Computed values

MnCo (space group No. 62) by DFT-PBEsol => D_calc 9.445 g/cm^3, mean nearest-neighbour distance 2.386 Å, lattice parameter a 4.203 Å, b 3.872 Å, c-axis lattice parameter 4.920 Å, average distance from the Mn site to its 11 nearest neighbors 2.415 Å
C9H6FNO3Te (space group P-1) by r²SCAN+D3(BJ)-ATM => total (electronic + ionic) dielectric constant 4
LaCoIr (space group No. 74), at 20 GPa by BLYP => electronic DOS in a window of about ±0.2 eV centered on the Fermi energy 1.007 states/eV per atom
Pb5Se2I6 (space group No. 12), on the lattice of Pb5S2I6 by r²SCAN+rVV10 => mean nearest-neighbour distance 3.049 Å, average distance from the Se site to its 4 nearest neighbors 2.850 Å
BaPdO3 (space group No. 194) by DFT (r2SCAN) => enthalpy of formation -1.6 eV per atom
C8H28F10N4O2Ti2 (space group No. 14) by DFT (LDA) (remark: not the ground state) => maximum local spin moment 0.000 μ_B
V6WFe (space group No. 38), +1% biaxial strain in the (001) plane, other dimensions held by DFT-PBEsol => electronic DOS in a window of about ±0.2 eV centered on the Fermi energy 1.089 states/eV per atom, E_strain 3.864 meV per atom, direction-averaged in-plane stress σ_ip (positive for tension) 4.641 GPa
Ca2Pb4Se3S3 (space group P2/m) by DFT (r2SCAN) => calculated band gap 1.4 eV
ScMnSn (space group No. 62) by hybrid DFT (HSE06) => calculated band gap 0.0 eV
NiO (nickel(II) oxide) (space group No. 139), spins up-up-down by rev-vdW-DF2 => magnetic moment per atom 0.3 μ_B/atom
C18H16N2O4 (space group No. 2), -3% biaxial strain in the (100) plane by rVV10 => calculated band gap 2.5 eV
fergusonite LuNbO4 (space group C2/c), on the lattice of DyNbO4 by DFT-PBEsol (remark: doubtful) => conduction-band effective mass 1.59 mₑ
Al6MoO12 (space group No. 148) by DFT (r2SCAN) => atomic volume 9 Å³ per atom
ordered chalcopyrite zinc tin phosphide, +3% biaxial strain in the (110) plane, other dimensions held by PET-OMAD-S (machine-learned potential) => E_strain 19.78 meV per atom, direction-averaged in-plane stress σ_ip (positive for tension) 4.448 GPa
NiWO4 (nickel(II) tungstate) (space group No. 13), +2% biaxial strain in the (010) plane by hybrid DFT (HSE06) => optical absorption threshold at 10 per micron 4.445 eV, optical reflectivity at a wavelength of 589 nm 16.27 %, real refractive index (589 nm) 2.352, 589 nm extinction coefficient 0.000, real refractive index (193 nm) 2.336, 193 nm extinction coefficient 1.405
Mo3S2Se4 (space group No. 8) by rev-vdW-DF2 => hole conductivity effective mass (directional harmonic mean) 0.898 mₑ
OsNi6Cu (space group No. 123) by HSE12 => calculated band gap 0.0 eV
IrMn3Ag2 (space group No. 6), -2% biaxial strain in the (001) plane by hybrid DFT (HSE06) (remark: doubtful) => E_strain 5.312 meV per atom, direction-averaged in-plane stress σ_ip (positive for tension) -2.441 GPa
Mn3Pt7 (space group C2/m), -1% uniaxial strain along [010] by DFT-PBEsol => magnetic moment per atom 1.2 μ_B/atom
Zr4CuIn3 (space group No. 123) by DFT-PBEsol => lowest optical phonon frequency at Γ (imaginary shown as negative) 54.02 cm⁻¹
Be4Mg2SeTe5 (space group No. 8), at 2 GPa by DFT (r2SCAN) (remark: doubtful) => hole conductivity effective mass (directional harmonic mean) 0.394 mₑ
GaAl7P2As6 (space group No. 6), -2% biaxial strain in the (100) plane by TASK => conduction-band effective mass 0.32 mₑ
MnPtPdCu (space group No. 216) by hybrid DFT (HSE06) (remark: not the ground state) => electronic DOS in a window of about ±0.2 eV centered on the Fermi energy 0.163 states/eV per atom, spin polarization near E_F -2.39 %, maximum local spin moment 4.392 μ_B
Co3Al3Si (space group No. 166) by optB86b-vdW => electronic DOS in a window of about ±0.2 eV centered on the Fermi energy 0.620 states/eV per atom, spin polarization near E_F -7.73 %, maximum local spin moment 0.250 μ_B
SrAs2Se3S (space group No. 1), P1 order with 41% unlike pairs by DFT (r2SCAN) => relative energy vs. the P1 ordering with 54% heteroatomic pairs 6.253 meV per atom
C2As2F12N2Te4 (space group No. 14) by PET-MAD-S 1.6+D3(BJ) (machine-learned potential) => atomic volume 18 Å³ per atom
γ′-Ni3Al (space group Pm-3m), +2% biaxial strain in the (001) plane, other dimensions held by DFT (r2SCAN) => magnetic moment per atom 0.2 μ_B/atom [measured: unstrained Ni3Al (Pm-3m): saturation moment per atom = 0.0563 μB (magnetization measurement)]
ZnAl2Te4 (zinc aluminum telluride) (space group No. 111) by DFT-PBEsol => bulk modulus B_0 38 GPa
CF4 (tetrafluoromethane) (space group No. 15) by PET-OMAD-S+D3(BJ) (machine-learned potential) => atomic volume 15 Å³ per atom [measured: volume = 13.32 Å³/atom (diffraction)]
Ti4Nb4Ta4CoCu3 (space group No. 215) by hybrid DFT (HSE06) => maximum local spin moment 1.869 μ_B
Nd2MnIr4As3 (space group No. 115) by PBEsol+SOC => calculated band gap 0.0 eV
γ-glycine (C2H5NO2) (space group No. 144), at 1 GPa by HSE06+D3 => lattice parameter a 6.885 Å, c-axis lattice parameter 5.421 Å, D_calc 1.680 g/cm^3, mean nearest-neighbour distance 1.118 Å, shortest H–neighbor distance in the first coordination shell 1.031 Å, d_max from H to its first coordination shell 1.089 Å [measured: C2H5NO2 (P31) at ambient pressure: a = 7.011, c = 5.484 Å (153 K, diffraction)]